{"compound": "Sn3SiC4", "space_group": "P-43m", "system": "+0.8% biaxial strain in the (001) plane", "method": "LAK", "atomic volume [Å3/atom]": 14.9}
{"compound": "open-framework Si (Si24)", "space_group": "Cmcm", "measured": "Si (Fd-3m): volume = 20.02 Å³/atom (diffraction)", "method": "SCC-DFTB (tight binding)", "atomic volume [Å3/atom]": 22.0}
{"compound": "SiGe", "space_group": "P-3m1", "system": "+0.8% biaxial strain in the (11-20) plane", "method": "PET-OMat-S (machine-learned potential)", "atomic volume [Å3/atom]": 22.2}
{"compound": "GdNi2B2C", "space_group": "I4/mmm", "method": "PBEsol", "atomic volume [Å3/atom]": 10.7}
{"compound": "rock-salt CdS", "space_group": "Fm-3m", "measured": "CdS (F-43m): volume = 24.81 Å³/atom (diffraction)", "method": "PBE+D3", "atomic volume [Å3/atom]": 20.1}
{"compound": "NbTaP2", "space_group": "Pmc21", "method": "PBEsol", "atomic volume [Å3/atom]": 15.6}
{"compound": "L12 TiAl3", "space_group": "Pm-3m", "method": "PET-MAD-S 1.6 (machine-learned potential)", "atomic volume [Å3/atom]": 15.5}
{"compound": "NbOS", "space_group": "Cmmm", "system": "at 6 GPa", "method": "LDA", "atomic volume [Å3/atom]": 14.5}
{"compound": "2H-SiC", "system": "-1.5% uniaxial strain along [0001]", "measured": "unstrained SiC (P63mc): volume = 10.34 Å³/atom (diffraction)", "method": "LDA", "atomic volume [Å3/atom]": 10.0}
{"compound": "ZrRuN2", "space_group": "R-3m", "system": "+1.5% uniaxial strain along [11-20]", "method": "optB88-vdW", "atomic volume [Å3/atom]": 10.8}
{"compound": "SnAl2CaO6", "space_group": "R32", "method": "PBEsol", "atomic volume [Å3/atom]": 10.1}
{"compound": "Sc2Ge2O5", "space_group": "P-3m1", "method": "r2SCAN+rVV10", "atomic volume [Å3/atom]": 12.8}
{"compound": "Na3Sb", "space_group": "Pmm2", "system": "at 1 GPa", "measured": "Na3Sb (P63/mmc) at ambient pressure: volume = 29.48 Å³/atom (diffraction)", "method": "r2SCAN", "atomic volume [Å3/atom]": 26.9}
{"compound": "Pt2HfLa", "space_group": "Amm2", "method": "PET-OMAD-S (machine-learned potential)", "atomic volume [Å3/atom]": 21.3}
{"compound": "PbP", "space_group": "C2/m", "method": "LDA", "atomic volume [Å3/atom]": 24.5}
{"compound": "GaTe", "space_group": "R3m", "measured": "GaTe (C2/m): volume = 29.94 Å³/atom (diffraction)", "method": "LDA", "atomic volume [Å3/atom]": 29.2}
{"compound": "zinc-blende GaAs", "space_group": "F-43m", "measured": "volume = 22.59 Å³/atom (diffraction)", "method": "r2SCAN", "atomic volume [Å3/atom]": 22.8}
{"compound": "CdY2S4 thiospinel", "system": "at 0.5 GPa", "method": "r2SCAN+D3(BJ)-ATM", "atomic volume [Å3/atom]": 25.0}
{"compound": "Cd2SeTe", "space_group": "R3m", "system": "+1% biaxial strain in the (0001) plane", "method": "revPBE+D3(BJ)", "atomic volume [Å3/atom]": 31.5}
{"compound": "NbLaO4", "space_group": "P-4m2", "measured": "NbLaO4 (C2/c): volume = 13.95 Å³/atom (diffraction)", "method": "PBE", "atomic volume [Å3/atom]": 12.8}
{"compound": "BaSrNb2O6", "space_group": "P4/mmm", "method": "r2SCAN", "atomic volume [Å3/atom]": 13.5}
{"compound": "Ti3Ta3Al2C4", "space_group": "P-3m1", "system": "+1.6% biaxial strain in the (11-20) plane", "method": "PBE", "atomic volume [Å3/atom]": 13.4}
{"compound": "Al3PAs2", "space_group": "Imm2", "method": "CHGNet 0.3.0 (machine-learned potential)", "atomic volume [Å3/atom]": 22.5}
{"compound": "SnTiS4", "space_group": "P-3m1", "method": "PBE+D3(BJ)", "atomic volume [Å3/atom]": 20.4}
{"compound": "CuMg5O6", "space_group": "Cmmm", "system": "at 5 GPa", "method": "SevenNet-0 (machine-learned potential)", "atomic volume [Å3/atom]": 9.3}
{"compound": "Zn2SSe", "space_group": "R3m", "method": "LDA", "atomic volume [Å3/atom]": 20.2}
{"compound": "LiC", "space_group": "I41/acd", "measured": "LiC (Immm): volume = 11.99 Å³/atom (diffraction)", "method": "PBEsol", "atomic volume [Å3/atom]": 11.5}
{"compound": "GeSi5N8", "space_group": "Pm", "method": "SevenNet-0+D3(BJ) (machine-learned potential)", "atomic volume [Å3/atom]": 10.8}
{"compound": "V2Hf3N5", "space_group": "R-3m", "system": "+1% biaxial strain in the (0001) plane", "method": "SevenNet-0 (machine-learned potential)", "atomic volume [Å3/atom]": 10.7}
{"compound": "CrSrSbO4", "space_group": "Pnma", "method": "PBE+U", "atomic volume [Å3/atom]": 17.1}
{"compound": "SrRh2", "space_group": "Fd-3m", "method": "r2SCAN", "atomic volume [Å3/atom]": 19.0}
{"compound": "NbLaC2", "space_group": "P4/mmm", "method": "PBE", "atomic volume [Å3/atom]": 14.9}